First-principles data

With r2SCAN+rVV10, we obtain for CsEuBr₃ in #62 a net moment of 1.40 μB/atom.
Calculations on Ta₂MnFe₃ in #194 with r2SCAN yield a net moment of 0.34 μB/atom.
With r2SCAN+U, we obtain for CrTa₃(PO₄)₆ in #146 a net moment of 0.09 μB/atom.
Calculations on PbInMoF6 in P-31c with r2SCAN+U yield a net moment of 0.33 μB/atom.
Calculations on Co₂PdTe₃ in #11 with r2SCAN+rVV10 yield a net moment of 0.01 μB/atom.
Calculations on Fe₂Co₃Pt₂ in #12 with r2SCAN yield a net moment of 1.77 μB/atom.
Calculations on Y₆Co₂Ir in #12 with r2SCAN yield a net moment of 0.00 μB/atom.
With r2SCAN, we obtain for Sr₅Pb₄ in #62 a net moment of 0.10 μB/atom.
Calculations on Li8Mn2Pd2O11 in P1 with r2SCAN+U yield a net moment of 0.26 μB/atom.
With r2SCAN, we obtain for AcNiH₄ in #11 a net moment of 0.00 μB/atom.
With r2SCAN, we obtain for Hf6FeGa2 in P-62m a net moment of 0.00 μB/atom.
With r2SCAN, we obtain for MnFeCoGa in #47 a net moment of 1.84 μB/atom. Measurements on MnFeCoGa (F-43m) find a saturation moment per atom of 0.8 μB (5 K, SQUID magnetometry).
With r2SCAN, we obtain for ordered TiIn₀.₇₅Ga₀.₂₅ in #123 a net moment of 0.00 μB/atom.
With r2SCAN, we obtain for Ti2CoNiIr2Al2 in P-4m2 a net moment of 0.00 μB/atom.
With r2SCAN+U, we obtain for Cr2Ti6O15 in P-1 a net moment of 0.00 μB/atom.
Calculations on TiCrB₄ in #191 with r2SCAN yield a net moment of 0.33 μB/atom.
With r2SCAN+rVV10, we obtain for GdFe(CN)₆·4H₂O in #63 a net moment of 0.23 μB/atom.
Calculations on ordered Ti₃In₀.₅Al₀.₅ in #187 with r2SCAN yield a net moment of 0.01 μB/atom.
Calculations on CeOCl in P4/nmm with r2SCAN+U yield a net moment of 0.33 μB/atom.
Calculations on Sc2AuAl in Amm2 with r2SCAN yield a net moment of 0.07 μB/atom.
With r2SCAN, we obtain for NbCrGe in Pnma a net moment of 0.00 μB/atom.
With r2SCAN, we obtain for La₄ZnAl in #12 a net moment of 0.37 μB/atom.
Calculations on MgSbF₆ in #148 with r2SCAN yield a net moment of 0.00 μB/atom.
Calculations on NiPaU₂S₅ in #36 with r2SCAN yield a net moment of 0.75 μB/atom.